{"compound": "Pt3GeO4", "space_group": "Cm, No. 8", "method": "HSE06@PBE", "remark": "doubtful: the step to a band edge, which was taken from another method's bands, may not hold here", "computed smallest direct gap [eV]": 0.652}
{"compound": "Cs2AgCrCl6", "space_group": "P-3m1, No. 164", "method": "DFT-HSE06", "magnetic moment [μB per atom]": 0.30}
{"compound": "Rb2PdC2", "space_group": "P-3m1", "method": "PET-OMAD-S (machine-learned potential)", "volume [Å³ per atom]": 25.8, "experimental value": "volume = 26.30 Å³/atom (diffraction)"}
{"compound": "LaLuAl2O6", "space_group": "I-42m, No. 121", "method": "PET-OMat-S (machine-learned potential)", "remark": "without LO-TO splitting", "highest zone-center phonon [cm⁻¹]": 743}
{"compound": "NiAs-type SnCu", "method": "DFT-PBE", "density of states within about 0.2 eV of the Fermi level [states/eV per atom]": 0.342, "mean Fermi velocity [10⁵ m/s]": 11.42}
{"compound": "MgNiFe4O8", "space_group": "F-43m, No. 216", "method": "DFT-PBEsol", "remark": "doubtful", "density of states within about 0.4 eV of the Fermi level [states/eV per atom]": 0.793, "spin polarisation near the Fermi level [%]": -94.07}
{"compound": "WSeTe", "space_group": "P-6m2, No. 187", "system": "under biaxial strain of -0.5% in the (0001) plane", "method": "rev-vdW-DF2", "volume [Å³ per atom]": 22.7}
{"compound": "Ni3CdGe4S8", "space_group": "Pm", "method": "DFT-PBE", "magnetic moment [μB per atom]": 0.07}
{"compound": "Cu4Al3", "space_group": "C2/m", "system": "+2% biaxial strain in the (001) plane, other dimensions held", "method": "DFT-r2SCAN", "mean distance to the nearest neighbour [Å]": 2.576, "shortest distance from Cu to its first shell of neighbours [Å]": 2.545, "longest distance from Cu to its first shell of neighbours [Å]": 2.793}
{"compound": "Ba2LaTaO6", "space_group": "R-3", "system": "+3% biaxial strain in the (0001) plane", "method": "DFT-PBE", "electron effective mass [electron masses]": 0.76}
{"compound": "MnNi2V3O9", "space_group": "Cmc21, No. 36", "method": "PBE+U", "volume [Å³ per atom]": 10.6}
{"compound": "wurtzite CdSe", "space_group": "P63mc", "method": "DFT-PBE", "electron effective mass [electron masses]": 0.06, "experimental value": "electron mass = 0.13 m_e (wurtzite, 300 K)"}
{"compound": "diamond-cubic germanium", "method": "DFT-r2SCAN", "bulk modulus [GPa]": 71, "experimental value": "bulk modulus = 75.2 GPa (single crystal, 298 K, from single-crystal stiffnesses)"}
{"compound": "HfZrTiN3", "space_group": "P3m1, No. 156", "system": "-0.5% uniaxial strain parallel to [0001]", "method": "DFT-PBE", "mean transverse strain [%]": 0.151}
{"compound": "GaLuO3", "space_group": "R-3, No. 148", "method": "r2SCAN+D4", "remark": "doubtful", "hole mass (harmonic mean over directions) [m_e]": 2.292}
{"compound": "NbAl5", "space_group": "P6322, No. 182", "method": "DFT-r2SCAN", "formation energy [eV per atom]": -0.23}